DFT results

| Crystal | Space group | Case | Functional | Remark | Result | lab value |
|---|---|---|---|---|---|---|
| Ni$_5$Ti | Cmmm, no. 65 | - | DFT-PBEsol | - | Debye temperature from elastic wave velocities 496.9 K | - |
| LaBiAl2O6 | R3 | +3% biaxial strain in the (0001) plane | r2SCAN+D4 | - | volume 11 Å^3/atom | - |
| Pd | Fm-3m | -0.75% biaxial strain in the (111) plane | DFT-PBEsol | - | mean density of states in a window of roughly ±0.2 eV centred on E$_F$ 2.168 states/eV per atom; average v$_F$ 3.013 10⁵ m/s; polarization-averaged intraband plasma energy 7.574 eV; in-plane Drude plasma frequency 7.698 eV; intraband plasma energy for polarisation parallel to the c axis 7.321 eV; orientation-averaged ρλ product 3.977 10⁻¹⁶ Ω m² | unstrained Pd (Fm-3m): plasma energy 5.67 eV (from infrared Drude fit, optical), plasma energy 5.46 eV (Drude fit by eye to infrared optical constants) |
| rock-salt calcia | Fm$\bar{3}$m, no. 225 | - | AM05 | - | volume 14 Å^3/atom | volume 13.92 Å³/atom (300 K, diffraction) |
| NiVCaAs$_2$ | I$\bar{4}$m2, no. 119 | - | MACE-MPA-0 (machine-learned potential) | - | lowest optical phonon frequency at Γ (imaginary shown as negative) 83.81 cm⁻¹ | - |
| Zr$_2$LuN$_3$ | I4/mmm, no. 139 | - | AM05 | - | mean density of states in a window of roughly ±0.2 eV centred on E$_F$ 0.259 states/eV per atom | - |
| Ti$_3$MoN$_4$ | Pmmm, no. 47 | - | DFT-PBEsol | - | incompressibility 318 GPa | - |
| RhNaCs$_2$Cl$_6$ | Fm$\bar{3}$m, no. 225 | - | DFT-PBEsol | - | theoretical direct band gap 1.277 eV | - |
| MnCaBrCl$_5$ | P1, no. 1 | - | r2SCAN+rVV10 | - | effective mass of electrons 1.40 m0 | - |
| Cu2CdSnTe4 | I-42m | - | DFT-r2SCAN | - | a-axis lattice constant 6.254 Å; c-axis lattice parameter 12.37 Å; mass per unit volume 5.962 g/cm³; mean distance to the closest neighbouring atom 2.644 Å; average distance from Te to its 4 nearest neighbors 2.704 Å | a = 6.198, c = 12.256 Å (tetragonal), density 6.127 g/cm³ (stannite, 300 K, X-ray) |
| ordered NbAs$_{0.125}$P$_{0.875}$ | Cmm2, no. 35 | (010)-plane biaxial strain: +1.6%, cell clamped out of plane | MACE-MPA-0 (machine-learned potential) | without LO-TO splitting | highest optical phonon frequency at Γ 266 cm⁻¹ | - |
| AlB2-type scandium diboride | - | - | HISS | - | volume 10 Å^3/atom | volume 10.08 Å³/atom (diffraction) |